Formula, Symmetry, System, Method, Remark, Result, experiment
1T-HfS2, P-3m1, "2D sheet, 4 layers", LDA, -, ionization potential 6.3 eV, -
Al4N3F3(100) slab, C2, 4.1 Å film, HSE06@PBE, -, electron affinity 3.7 eV, -
Cd2SSe, P3m1, "neutral Cd-site vacancy (V_Cd) (next to 1 S and 3 Se), 36-atom cell, from the pure elements", MACE-MPA-0 (machine-learned potential), -, defect formation enthalpy ΔHf 2.2 eV, -
InGa2P3, I-4m2, -, r2SCAN, -, length of lattice vector a 3.950 angstrom; cell length c 16.91 angstrom, -
CoPdGeSi, P4mm, -, MACE-MPA-0 (machine-learned potential), -, elastic stiffness coefficient c44 69.60 GPa; ν_VRH 0.363, -
WSSe, Cm, "sheet, 2 layers", PBE+D3(BJ), -, cleavage energy 0.6 J m⁻², -
CoNiSi2, Pmn21, "Sb replacing Si (Sb_Si) (site 2 of 2), under -1.5% of biaxial strain in the (100) plane (on the ordered crystal's own axes), 12.5% Sb", PBEsol, -, length of lattice vector a 3.361 angstrom; unit-cell edge length b 5.088 angstrom; cell length c 5.634 angstrom; mean dopant–neighbour distance over the 8 closest atoms 2.538 angstrom; relative variation of the volume per atom 4.242 %, -
Pt3Zn3Al2, Pm, "neutral Pt-site vacancy (V_Pt) (site 2 of 3), 32-atom cell, from the pure elements", r2SCAN+SOC, doubtful: it includes the strain energy of another functional's geometry, defect formation enthalpy ΔHf 1.6 eV, -
ZrSi5N8, I-4, -, mBJ, -, computed largest energy gap near the Fermi level 4.213 eV; computed electronic gap between occupied and empty levels 4.213 eV, -
SnS2(110) slab, Pa-3, 9.0 Å film, PBE, -, WF 5.4 eV, "SnS2 (phase not stated): work function = 4.81 eV (single crystal, 300 K, slight surface contamination, photoemission)"
AlIn2BN4, Cm, -, PBE, -, ΔHf -0.2 eV atom⁻¹, -
Hf2ZrTiN4, C2/m, -, PET-OMat-S (machine-learned potential), -, lowest optical phonon frequency at Γ (imaginary shown as negative) 116.2 cm-1, -
Sc3AlIn2N6, P31m, "neutral Sc-site vacancy (V_Sc), 36-atom cell, from the pure elements", PBEsol, -, defect formation enthalpy ΔHf 10.4 eV, -
SiC, P3m1, "Sb substituting for Si (site 2 of 5), 1 in 20", PBE+D3(BJ), -, computed largest energy gap near the Fermi level 1.711 eV; computed electronic gap between occupied and empty levels 0.000 eV, "undoped SiC (α, P63mc): band gap = 3.0 eV (300 K)"
Sb4AsTe4Br, -, 2D sheet, PBE, doubtful, ionization potential 5.2 eV, -
Ga10AlSbP12, P1, -, PET-OMAD-S (machine-learned potential), -, G_Hill 27.22 GPa; isotropic Young's modulus in the Voigt–Reuss–Hill (VRH) scheme 72.65 GPa; Γ-point frequency of the computational cell's topmost phonon branch 435.6 cm-1; excess enthalpy over a mechanical mixture of Cm Ga5AlP6 and Cm Ga5SbP6 6.779 meV per atom; ν_VRH 0.335; isotropic aggregate VP 5.190 km s⁻¹, -
cubic perovskite BaZrO3, -, -, PBE, -, V/N 15 Å³ per atom, volume = 14.73 Å³/atom (diffraction)
monoclinic KO3Cl(010) slab, -, 8.4 Å film, revTPSS, -, computed E_gap 5.5 eV, bulk KO3Cl (P21/m): band gap = 8.0 eV (reflection and photoemission yield spectra)
Ga3P3H2, R3m, "sheet, 2 layers", LDA, doubtful, ionization potential 2.8 eV, -
NiAs-type PtBi(10-10) slab, -, 11.3 Å film, PBEsol, -, computed E_gap 0.0 eV, "bulk PtBi (B8_1, P63/mmc): band gap = 0 eV (a metal, no gap)"
HfTa2NbC4, Cmmm, -, r2SCAN, -, density of states within about 0.4 eV of the Fermi energy 0.293 states/eV per atom, -
GeSi3C3Sn, R3m, "(11-20) surface, 6.7 Å film", LDA, -, electron affinity 4.5 eV, -
Cr4FeRu3N2, I4/mmm, -, MACE-MPA-0 (machine-learned potential), -, ΘD (elastic) 560.4 K, -
WZ InP, -, -, r2SCAN, -, V/N 26 Å³ per atom, InP (F-43m): volume = 25.41 Å³/atom (diffraction)